Simulation summary

With G₀W₀@r²SCAN, we obtain for ErBiO3 (space group #73) (against: water) (remark: 4f levels left out) a theoretical Eg^G₀W₀ of 3.62 eV.

Calculations on Cd3SiO5 (space group #129) with G₀W₀@r²SCAN yield a theoretical Eg^G₀W₀ of 2.90 eV.

With G₀W₀@r²SCAN, we obtain for Zn2(BO3)(OH) (space group #4) a theoretical Eg^G₀W₀ of 6.21 eV. In experiments on it, the band gap is 5.33 eV (powder, 295 K, diffuse reflectance).

With G₀W₀@r²SCAN, we obtain for InGeTe3 (space group #148) a theoretical Eg^G₀W₀ of 1.23 eV.

With G₀W₀@r²SCAN, we obtain for Ga2GeO5 (space group #2) a theoretical Eg^G₀W₀ of 5.46 eV.

Calculations on PbMgF6 (space group #148) with G₀W₀@r²SCAN yield a theoretical Eg^G₀W₀ of 7.40 eV.

With G₀W₀@r²SCAN, we obtain for chalcopyrite LiGaTe2 (atoms: as cut) a theoretical Eg^G₀W₀ of 2.96 eV. Measurements on it find a band gap of 2.31 eV (chalcopyrite).

With G₀W₀@r²SCAN, we obtain for InGeO3 (space group #162) a theoretical Eg^G₀W₀ of 3.60 eV.

Calculations on Sn2Te5 (space group C2/m) with G₀W₀@r²SCAN yield a theoretical Eg^G₀W₀ of 0.47 eV.

With G₀W₀@r²SCAN, we obtain for SrCa4O5 (space group #12) a theoretical Eg^G₀W₀ of 6.27 eV.

With G₀W₀@r²SCAN, we obtain for Zn4TeSe3 (space group #160) a theoretical Eg^G₀W₀ of 1.82 eV.

Calculations on wadeite-type Rb2SnSi3O9 with G₀W₀@r²SCAN yield a theoretical Eg^G₀W₀ of 7.52 eV.

Calculations on LiMgAsO4 (space group #62) with G₀W₀@r²SCAN yield a theoretical Eg^G₀W₀ of 7.32 eV.

With G₀W₀@r²SCAN, we obtain for MgBe2Te3 (space group #36) (against: water) a theoretical Eg^G₀W₀ of 3.77 eV.

With G₀W₀@r²SCAN, we obtain for RbBiTe2 (space group #166) (atoms: as cut) a theoretical Eg^G₀W₀ of 1.77 eV.

Calculations on Aurivillius-phase SrBi2Ta2O9 (space group #36) (against: CdTe) with G₀W₀@r²SCAN yield a theoretical Eg^G₀W₀ of 4.13 eV. In the lab, it shows a band gap of 3.94 eV (photoconductivity).

With G₀W₀@r²SCAN, we obtain for SnS2 (space group I-42d) a theoretical Eg^G₀W₀ of 3.17 eV. When SnS2 (P-3m1) is measured, the band gap is 2.28 eV (single crystal, 300 K, indirect, XPS and IPES).

With G₀W₀@r²SCAN, we obtain for gamma-Ca2GeO4 a theoretical Eg^G₀W₀ of 6.54 eV.

Calculations on hexagonal perovskite Ba5Ta4O15 with G₀W₀@r²SCAN yield a theoretical Eg^G₀W₀ of 5.07 eV. In the lab, it shows a band gap of 3.98 eV (powder, UV-vis diffuse reflectance).

With G₀W₀@r²SCAN, we obtain for MgHg2Te3 (space group #9) a theoretical Eg^G₀W₀ of 1.21 eV.

Calculations on MoAs2O6 (space group Aea2) with G₀W₀@r²SCAN yield a theoretical Eg^G₀W₀ of 3.33 eV.

Calculations on MgHgTe2 (space group #122) with G₀W₀@r²SCAN yield a theoretical Eg^G₀W₀ of 1.92 eV.

Calculations on scheelite-type LaAsO4 with G₀W₀@r²SCAN yield a theoretical Eg^G₀W₀ of 7.77 eV.

Calculations on Y3InO6 (space group #206) (against: water) with G₀W₀@r²SCAN yield a theoretical Eg^G₀W₀ of 4.52 eV. Measurements on Y1.5In0.5O3 (alloy, Ia-3) find a band gap of 4.7 eV (film, UV-vis transmission).